Simulation summary

CaC2-type LuC2 (I4/mmm) by HSE06 → ΔE$_f$ -0.17 eV per atom; vs measured: formation enthalpy = -117 kJ/mol (298 K)
rhombohedral bismuth(III) telluride (R$\bar{3}$m, no. 166), on the r2SCAN+rVV10 structure by HSE06 → calculated E$_g$ (direct) 0.86 eV; vs measured: smallest direct gap = 0.18 eV
CsLu7Se11 (Cmce) by r2SCAN+rVV10 → calculated E$_g$ (direct) 1.89 eV
NaInTe$_2$ (I4/mcm, no. 140) by rev-vdW-DF2 → mean atomic volume 30.9 A^3/atom; vs measured: volume = 31.53 Å³/atom (diffraction)